| formula | symmetry | system | experiment | functional | remark | cell volume per atom [Å³/atom] |
|---|---|---|---|---|---|---|
| Br1 Cl1 Ti1 | P4/nmm, No. 129 | - | - | DFT (PBE) | - | 22.6 |
| Co1 Cu2 Pt1 | P4mm, No. 99 | - | - | DFT (PBEsol) | - | 12.2 |
| H2 O3 Te1 | P1, No. 1 | at 5 GPa | - | CHGNet 0.3.0 (machine-learned potential) | doubtful: it relaxed to a cell whose proportions differ from the given one's by over 8% | 9.7 |
| La1 O6 Y3 | Cm, No. 8 | - | - | MACE-MPA-0 (machine-learned potential) | - | 14.6 |
| 2H-silicon carbide | P6₃mc, No. 186 | starting prototype: wurtzite | volume 10.34 Å³/atom (diffraction) | Tersoff (force field) | - | 10.4 |
| C4 Ge1 Si5 | I4̄, No. 82 | (001) in-plane biaxial strain of +0.5% | - | PET-OMAD-S+D3(BJ) (machine-learned potential) | - | 11.8 |
| LiNiO2 | P-4m2 | - | - | DFT (PBEsol) | - | 9.8 |
| HoAs | Fm-3m | - | volume 24.00 Å³/atom (diffraction) | DFT (r2SCAN) | not the ground state | 24.3 |
| ZnSnO₃ (zinc metastannate) | R32, No. 155 | (0001) in-plane biaxial strain of -3.6% | - | rigid-ion Morse (force field) | - | 10.6 |
| bcc indium | - | - | In (I4/mmm): volume 26.14 Å³/atom (diffraction) | DFT (r2SCAN) | - | 26.6 |
| C3 Hf1 Nb4 | P6₃/mmc, No. 194 | - | - | PET-OMAD-S (machine-learned potential) | - | 13.5 |
| B2 TiRu | - | (111) in-plane biaxial strain of +2.4% | unstrained TiRu (Pm-3m): volume 14.42 Å³/atom (diffraction) | MACE-MPA-0 (machine-learned potential) | - | 14.9 |